First-principles data

1. BiV2Te3I (space group P3m1): r2SCAN+D4 heat of formation -0.53 eV atom⁻¹
2. Zn(OH)2 (space group P212121): r2SCAN heat of formation -1.28 eV atom⁻¹; vs observed: formation enthalpy -1.331 eV/atom (I, 298 K, stable form)
3. cobalt blue (CoAl2O4): r2SCAN+U+rVV10, with HSE06's ε∞ ε(0) 8.6; vs observed: static permittivity 9.34 (polycrystal, microwave dielectric measurement)
4. tetragonal Ga4RhN5 (gallium rhodium nitride) (space group P-4m2), (001)-oriented surface: r2SCAN electron work function 5.36 eV